Computed values

rigid-ion Morse (force field) run on CaSrTi2O6 (space group Amm2), -1% biaxial strain in the (001) plane (remark: doubtful) finished: average volume per atom = 11.6 Å³ per atom
PET-MAD-S 1.6 (machine-learned potential) run on ZnSiCl6 (space group P-3, #147) finished: average volume per atom = 23.0 Å³ per atom
r²SCAN+D4 run on LiCH3Se3 (space group Pna21, #33) finished: average volume per atom = 21.2 Å³ per atom
DFT (PBE) run on VTaO5 (space group Pm, #6), pressure: 20 GPa finished: average volume per atom = 10.8 Å³ per atom; vs measured: VTaO5 (Pnma) at ambient pressure: volume 16.19 Å³/atom (diffraction)
r²SCAN+D3(BJ) run on SnZrS2Se2 (space group P3m1, #156) finished: average volume per atom = 24.3 Å³ per atom
PET-OMAD-S+D3(BJ) (machine-learned potential) run on ordered Mg0.5Zn0.5O (space group P3m1, #156), [0001] axis strained uniaxially by +1% finished: average volume per atom = 11.7 Å³ per atom
PET-OMAD-S (machine-learned potential) run on HgAuAgSiS4 (space group I-4, #82) finished: average volume per atom = 21.6 Å³ per atom
PET-OMat-S (machine-learned potential) run on Zr2PtAg (space group P4/mmm) finished: average volume per atom = 19.6 Å³ per atom
PET-OMat-S (machine-learned potential) run on PbCu2S2 (space group I4/mmm) finished: average volume per atom = 18.1 Å³ per atom
rSCAN run on VZn3 (space group Pm-3m) finished: average volume per atom = 13.5 Å³ per atom; vs measured: volume 14.24 Å³/atom (diffraction)
GFN1-xTB (tight binding) run on SiSn (space group I-4m2) finished: average volume per atom = 18.9 Å³ per atom
MACE-MPA-0 (machine-learned potential) run on high quartz (silica) finished: average volume per atom = 14.0 Å³ per atom; vs measured: volume 13.23 Å³/atom (diffraction)
DFT (PBEsol) run on Au3PdSr2Ge4 (space group Ibam, #72), 25% unlike-species pairs, Ibam ordering finished: average volume per atom = 20.6 Å³ per atom
SevenNet-0 (machine-learned potential) run on La3Si2 (space group P4/mbm, #127), (110) in-plane biaxial strain of -1% finished: average volume per atom = 27.8 Å³ per atom
rev-vdW-DF2 run on WReS4 (space group P-6m2) finished: average volume per atom = 17.8 Å³ per atom
DFT (PBE) run on YRbTe2 (space group P63/mmc, #194) finished: average volume per atom = 38.1 Å³ per atom
PBE+D3(BJ) run on InB7P8 (space group Pmm2, #25), pressure: 1.5 GPa finished: average volume per atom = 15.8 Å³ per atom
DFT-LDA run on Sn2NiCu2Ag3 (space group R3m, #160) finished: average volume per atom = 15.6 Å³ per atom
MACE-MPA-0 (machine-learned potential) run on HgCuAg (space group Imma, #74) finished: average volume per atom = 18.0 Å³ per atom
DFT (PBE) run on VNb2GeSi5 (space group I4mm) finished: average volume per atom = 14.5 Å³ per atom
DFT (PBEsol) run on Fe2LaSrO6 (space group P4/mmm, #123), [001] axis strained uniaxially by +2% finished: average volume per atom = 11.1 Å³ per atom
optB88-vdW run on PtK2C2 (space group P-3m1, #164), (11-20) in-plane biaxial strain of +4.5% finished: average volume per atom = 24.9 Å³ per atom
DFT (PBE) run on bcc iron, pressure: 6 GPa finished: average volume per atom = 11.1 Å³ per atom; vs measured: Fe (Im-3m) at ambient pressure: volume 11.78 Å³/atom (298 K, diffraction)
PET-OMAD-S (machine-learned potential) run on Li4NCl (space group R-3m, #166), (0001) in-plane biaxial strain of -2% finished: average volume per atom = 12.0 Å³ per atom
DFT (PBEsol) run on InBSb2 (space group R3m, #160) finished: average volume per atom = 25.3 Å³ per atom
SevenNet-0 (machine-learned potential) run on ZrSi5C4Ge2 (space group P3m1) finished: average volume per atom = 14.4 Å³ per atom
SevenNet-0 (machine-learned potential) run on CuAu-ordered In0.5Ga0.5Sb finished: average volume per atom = 33.3 Å³ per atom
PBE+D3(BJ) run on Nb2TaSe6 (space group C2/m, #12) finished: average volume per atom = 20.9 Å³ per atom
r2SCAN meta-GGA run on PbCuAs (space group P42/mmc, #131) finished: average volume per atom = 26.7 Å³ per atom
revPBE run on ordered In0.5Ga0.5N (space group P3m1, #156) finished: average volume per atom = 14.4 Å³ per atom
PBE+U run on Y2CrFeO6 (space group P21/c) finished: average volume per atom = 11.5 Å³ per atom
DFT (PBE) run on Ni2CoPd (space group P-6m2) finished: average volume per atom = 12.2 Å³ per atom